DFT results

- CuNb2 (Fmmm): r²SCAN density 8.67 g/cm³, energy above competing phases 42 meV/atom, cohesive energy 5.53 eV/atom, states at Fermi level 0.79 per eV per atom
- copper tantalum telluride(0001) surface (P3m1): r²SCAN+rVV10 surface energy 0.2 J/m²
- Ti2Pb3O7 (Cmc21): HSE06+D3 formation energy -2.1 eV per atom
- SrLi2C3 (I4/mmm): r²SCAN energy above competing phases -51 meV/atom
- ZrHfInLiS6 (C2/c): r²SCAN, of the electrons alone, at long wavelengths refractive index 2.560, birefringence 0.051
- SnBi2Sr5O12 (P21/c): HSE06 calculated band gap with spin-orbit coupling 2.41 eV
- Sr4Mg3 (I4/mmm): HSE06 calculated band gap 0.0 eV
- Rh2ThAc (Pmmn): r²SCAN mean surface energy of the equilibrium shape 0.82 J/m², share of the equilibrium shape on its main form of face 38 %, flatness of the equilibrium shape 1.7, elongation of the equilibrium shape 1.02, sphericity of the equilibrium shape 0.87, formation energy of a 5 nm particle -0.680 eV per atom
- NaMo2O4F5 (Ama2), (100) surface: r²SCAN+rVV10 semilocal ionisation energy 9.24 eV, semilocal electron affinity 5.91 eV
- GaOsW2 (P4/nmm): r²SCAN volume 15 Å³ per atom
- LiNd5Cu2Ta(SO4)6(TeO3)6 (P1): r²SCAN+U volume 14 Å³ per atom
- dicalcium ferrite (Pnma): r²SCAN+U volume 12 Å³ per atom [experimental value: volume 12.38 Å³/atom (diffraction)]
- Mo9Ta4Sb4 (C2/m): r²SCAN density 11.18 g/cm³, energy above competing phases 89 meV/atom, cohesive energy 5.47 eV/atom, states at Fermi level 0.69 per eV per atom
- CdBi2O6 (P321): HSE06 calculated band gap 0.9 eV
- HfY2CaRb4O8(001) surface (Cmce): r²SCAN+rVV10 semilocal ionisation energy 1.47 eV, semilocal electron affinity -2.65 eV
- palladium monoselenide (P42/m), neutral vacant selenium site (VSe): r²SCAN change of the net moment by a vacancy 0.00 μB
- calcium hexaborate (P213): r²SCAN density 2.37 g/cm³, energy above competing phases 53 meV/atom, cohesive energy 6.66 eV/atom [experimental value: CaB6O10 (P21/c): density 2.546 g/cm³ (single crystal, X-ray density, X-ray diffraction)]
- Ta11Li7N16(001) surface (P2/m), slab: large: r²SCAN adsorption energy of H by r2SCAN 0.14 eV
- Ta2CaO4 (Pbcm): r²SCAN formation energy -2.9 eV per atom
- W3TaCu4O16 (P1): r²SCAN density 7.90 g/cm³, energy above competing phases 35 meV/atom, cohesive energy 5.70 eV/atom, states at Fermi level 0.16 per eV per atom
- AgAl2Br8 (C2/m): r²SCAN+rVV10 formation energy -1.0 eV per atom
- TaSe3 (P21/m): r²SCAN+D4 barrier to sliding 4.33 meV/Å², barrier to sliding, at the harder gap if there are two 4.33 meV/Å²
- Sc3Ni13B2 (P6/mmm): r²SCAN shear modulus 89 GPa, Young's modulus 229 GPa
- TiSr2GeO6 (P4/mmm): LDA bulk modulus 200 GPa